GFN1-xTB (tight binding) gives rhombohedral V$_2$Ti$_4$HfN$_7$ (R3m) (remark: doubtful: it relaxed to a cell whose proportions differ from the given one's by over 8%) a volume per atom of 8.7 Å³/atom.
DFT-PBEsol gives trigonal Ga$_2$NAs (P3m1) a volume per atom of 16.6 Å³/atom.
DFT (LDA) gives rhombohedral CuSbTe$_2$ (copper antimony ditelluride) (R3m) a volume per atom of 30.4 Å³/atom.
MACE-MPA-0 (machine-learned potential) gives monoclinic ScYSi$_2$O$_7$ (C2) (ordered, space group C2, 100% unlike pairs) a volume per atom of 12.5 Å³/atom.
r²SCAN+rVV10 predicts that rhombohedral Li$_2$SbNbO$_6$ (R$\bar{3}$) has a volume per atom of 10.5 Å³/atom.
SevenNet-l3i5+D3(BJ) (machine-learned potential) predicts that In2NP (Pmc21) (+2% uniaxial strain along [100]) has a volume per atom of 20.1 Å³/atom.
DFT-PBEsol gives trigonal ordered CuCl$_{0.5}$Br$_{0.5}$ (P3m1) a volume per atom of 20.4 Å³/atom.
WC predicts that CaMg2Sb2 (P-3m1) has a volume per atom of 27.8 Å³/atom. Experimentally, it has a volume of 28.51 Å³/atom (diffraction).
PET-MAD-S 1.6 (machine-learned potential) gives monoclinic Al$_2$GaYN$_4$ (C2/m) (uniaxial [100] strain of -1%) a volume per atom of 10.1 Å³/atom.
PET-MAD-S 1.6+D3(BJ) (machine-learned potential) predicts that monoclinic ordered Hf$_{0.75}$Zr$_{0.25}$Se$_2$ (P2/m) has a volume per atom of 25.2 Å³/atom.
AM05 gives trigonal AlScCu$_2$O$_4$ (P$\bar{3}$m1) a volume per atom of 11.3 Å³/atom.
GFN1-xTB (tight binding) predicts that cubic W (tungsten) (Fm$\bar{3}$m) has a volume per atom of 16.9 Å³/atom. As measured, W (Im-3m) has a volume of 15.85 Å³/atom (diffraction).